Simulation summary

We ran PET-OMat-S (machine-learned potential) on MnSnTa2O8 in No. 12 and found that its mean atomic volume is 15.1 Å³/atom.

When Rb4TiSe4 in No. 215 is calculated with PBEsol, the frequency of the lowest Γ-point optical mode (negative values denote imaginary frequencies) is 27.60 1/cm and the one-third of the trace of the high-frequency dielectric tensor is 3.958.

We ran PET-OMat-S (machine-learned potential) on LuAu3Al7 in R-3c (+1% uniaxial strain along [11-20], other dimensions held) and found that its total energy per atom referenced to zero strain is 0.932 meV atom⁻¹ and its longitudinal stress in uniaxial tension (+) or compression (−) is 1.652 GPa.

When ordered In0.25Ga0.75Se in No. 8 (-0.8% biaxial strain in the (100) plane) is calculated with optB88-vdW, the average electron effective mass is 0.11 m0.

In the lab, unstrained AlCu (C2/m) shows a volume of 14.03 Å³/atom (diffraction). We ran PET-OMat-S (machine-learned potential) on AlCu in No. 123 (-2.25% uniaxial strain along [110]) and found that its mean atomic volume is 13.3 Å³/atom.

When CsCl-type MgRh in No. 221 is calculated with vdW-DF-C09, the density of states within about 0.2 eV of the Fermi energy is 0.605 states/eV per atom and the mean Fermi velocity ⟨vF⟩ is 6.141 10⁵ m/s.

When WTaSe2Te2 in P-6m2 (+1.6% uniaxial strain along [1-100], other dimensions held) is calculated with rev-vdW-DF2, the average nearest-neighbor distance ⟨dNN⟩ is 2.678 Å, the minimum distance from Se to its nearest neighbors is 2.617 Å and the longest Se–neighbour distance in the first coordination sphere is 2.629 Å.

When Cd2MgS3 in No. 156 is calculated with PBEsol, the mean atomic volume is 24.0 Å³/atom.

We ran MACE-MPA-0 (machine-learned potential) on a sheet of FeSe (+0.5% biaxial strain in its plane) and found that its total energy per atom referenced to zero strain is 0.295 meV atom⁻¹ and its mean in-plane 2D stress (positive = tensile) is 0.288 N/m.

When palladium disulfide (PdS2) in No. 194 is calculated with PBE (remark: doubtful), the density of states within about 0.2 eV of the Fermi energy is 0.304 states/eV per atom.

We ran HSE03 on KGe3P3 in No. 26 (+2.4% biaxial strain in the (001) plane, other dimensions held) and found that its calculated electronic band gap is 1.50 eV.

When ordered Mg0.5Zn0.5Se in No. 65 is calculated with PBE, the orientationally averaged effective hole mass (harmonic average) is 0.614 m0, the G_Hill is 12.75 GPa, the E_VRH is 35.02 GPa, the VRH Poisson's ratio is 0.374 and the aggregate compressional wave velocity VP is 4.037 km s⁻¹.

When Fe2CoNi5 in Pmmm is calculated with EAM (force field), the bulk elastic modulus is 160 GPa.

When Pt3NiGe2Si2 in Pm is calculated with PBE, the density of states within about 0.2 eV of the Fermi energy is 0.275 states/eV per atom.

When a sheet of VSeTe (+0.75% uniaxial strain in its plane, at right angles to a shortest lattice vector) is calculated with LDA, the net magnetic moment μ is 0.18 μB per atom.

When In3NPAs in No. 156 is calculated with PET-MAD-S 1.6 (machine-learned potential), the frequency of the lowest Γ-point optical mode (negative values denote imaginary frequencies) is 42.06 1/cm.

We ran PBEsol on MnFePtNi5 in Amm2 and found that its density of states within about 0.4 eV of the Fermi energy is 0.847 states/eV per atom, its spin polarisation near the Fermi level is -18.48 % and its largest atomic spin magnetic moment is 3.288 μ_B.

When Ti4CN3 in Pmmm (at 6 GPa) is calculated with PBE, the density of states within about 0.4 eV of the Fermi energy is 0.349 states/eV per atom.

When Zn2SnGeO6 in No. 146 (at 4 GPa) is calculated with PBE, the mean atomic volume is 10.8 Å³/atom.

We ran LDA on TiIrO4 in No. 119 (+1% uniaxial strain along [110]) and found that its density of states within about 0.2 eV of the Fermi energy is 0.629 states/eV per atom.

We ran HSE06@PBE on a sheet of Sb2SeTe2 (remark: doubtful) and found that its conduction band minimum below the vacuum level is 4.56 eV.

When cubic barium titanate in No. 221 is calculated with LDA (remark: doubtful: it includes the strain energy of another functional's geometry), the total-energy difference E − E_Amm2 is -6.79 meV atom⁻¹.

We ran PBE on a two-dimensional crystal of GeBi2Te4 (+1% uniaxial strain along a shortest lattice vector) and found that its total energy per atom referenced to zero strain is 0.447 meV atom⁻¹ and its σ2D (uniaxial, tensile positive) is 0.691 N/m.

We ran LDA on NbTaSeTe3 in No. 156 and found that its density of states within about 0.2 eV of the Fermi energy is 1.008 states/eV per atom.